{"formula": "tetragonal Ga5IrTi", "sg": "No. 123", "xc": "DFT (r2SCAN)", "formation enthalpy [eV atom⁻¹]": -0.4}
{"formula": "tetragonal CoIrTiGe", "sg": "No. 119", "case": "-1% strain applied along the [001] axis", "xc": "SG4", "theoretical band gap [eV]": 0.0}
{"formula": "CrB-type TaB", "case": "-0.75% strain applied along the [001] axis", "xc": "PBEsol+SOC", "D(E) averaged from about 0.2 eV below to about 0.2 eV above E_F [states/eV per atom]": 0.209, "⟨v_F⟩ [10⁵ m/s]": 5.980}
{"formula": "orthorhombic Zn3Fe3Ru2OsTa3", "sg": "No. 44", "xc": "DFT (PBEsol)", "formation enthalpy [eV atom⁻¹]": -0.2}
{"formula": "monoclinic Au2Rb3Cs3Br4", "sg": "No. 12", "xc": "DFT (r2SCAN)", "average electron effective mass [m0]": 0.70}
{"formula": "hexagonal AgCuNb", "sg": "No. 194", "xc": "BLYP", "remark": "doubtful: it includes the strain energy of another functional's geometry", "excess enthalpy over a mechanical mixture of P6/mmm NbCu2 and P6/mmm NbAg2 [meV/atom]": 34.65}
{"formula": "β-TaNO", "sg": "No. 14", "xc": "DFT (PBEsol)", "VRH shear modulus G [GPa]": 138.2, "modulus of elasticity (Hill average) [GPa]": 357.9, "Voigt-Reuss-Hill Poisson ratio ν_VRH": 0.295, "v_L (polycrystal) [km s⁻¹]": 6.571, "transverse acoustic velocity v_T in polycrystalline form [km s⁻¹]": 3.541}
{"formula": "CGe2Si2", "sg": "Imm2", "xc": "PET-OMAD-S (machine-learned potential)", "Debye characteristic temperature from elastic data [K]": 477.4}
{"formula": "Ge2P2Te5", "sg": "P-3m1", "xc": "r2SCAN+rVV10+SOC", "average volume per atom [Å3/atom]": 26}
{"formula": "rhombohedral BiKSeTe", "sg": "No. 160", "xc": "mBEEF", "formation enthalpy [eV atom⁻¹]": -0.7}
{"formula": "Rb2TlInTe2", "sg": "Pm", "xc": "hybrid DFT (HSE06)", "hole eff. mass (directional harmonic avg.) [m0]": 0.771}
{"formula": "tetragonal CdCu2SiS4", "sg": "No. 121", "xc": "hybrid DFT (HSE06)", "average volume per atom [Å3/atom]": 19, "expt.": "CdCu2SiS4 (Pmn21): volume = 19.24 Å³/atom (diffraction)"}
{"formula": "monoclinic Al2GaIn3P4As2", "sg": "No. 8", "xc": "hybrid DFT (HSE06)", "remark": "doubtful: it includes the strain energy of another functional's geometry", "excess enthalpy over a mechanical mixture of Cm Ga2AlP2As and Cm In2AlP2As [meV/atom]": -4.258}
{"formula": "Ca2Pt3Au", "sg": "R-3m", "xc": "DFT (r2SCAN)", "D(E) averaged from about 0.2 eV below to about 0.2 eV above E_F [states/eV per atom]": 0.554}
{"formula": "LuTaS4", "sg": "C2/c", "xc": "DFT (PBEsol)", "lowest optical phonon frequency at Γ (imaginary shown as negative) [cm-1]": 69.66}
{"formula": "orthorhombic Sb3GaN2As2", "sg": "No. 38", "xc": "PET-OMAD-S (machine-learned potential)", "average volume per atom [Å3/atom]": 19}
{"formula": "monoclinic Ga5AsSb4", "sg": "No. 8", "xc": "r2SCAN+SOC", "theoretical smallest direct gap [eV]": 0.173, "expt.": "GaAs0.2Sb0.8 (alloy, F-43m): band gap = 0.68 eV (polycrystal, 300 K, optical)"}
{"formula": "zincblende ZnSe", "case": "pressure: 0.5 GPa", "xc": "HLE16", "ε_∞ (isotropic average)": 5.121, "directionally averaged long-wavelength refractive index": 2.263, "optical anisotropy Δn (n_e − n_o)": 0.000, "expt.": "ZnSe (F-43m) at ambient pressure: electronic permittivity = 5.9, refractive index = 2.66 (wavelength given as 500-600 nm)"}
{"formula": "Mg6SeTe5", "sg": "R3", "case": "+1% biaxial strain in the (10-10) plane", "xc": "DFT (r2SCAN)", "lowest optical phonon frequency at Γ (imaginary shown as negative) [cm-1]": 43.93}
{"formula": "cubic SrGeO3", "sg": "No. 221", "xc": "revTPSS", "average volume per atom [Å3/atom]": 11, "expt.": "SrGeO3 (C2/c): volume = 15.91 Å³/atom (293 K, diffraction)"}
{"formula": "hexagonal ZnNaP", "sg": "No. 194", "xc": "PET-OMat-S (machine-learned potential)", "formation enthalpy [eV atom⁻¹]": -0.4}
{"formula": "NbRh2Al", "sg": "Fm-3m", "xc": "DFT (r2SCAN)", "remark": "without LO-TO splitting", "top zone-centre optical mode [cm-1]": 278}
{"formula": "cubic RhMnTiSi", "sg": "No. 216", "xc": "hybrid DFT (HSE06)", "formation enthalpy [eV atom⁻¹]": -0.6}
{"formula": "tetragonal CdInLa2", "sg": "No. 123", "xc": "DFT (r2SCAN)", "remark": "without LO-TO splitting", "top zone-centre optical mode [cm-1]": 102}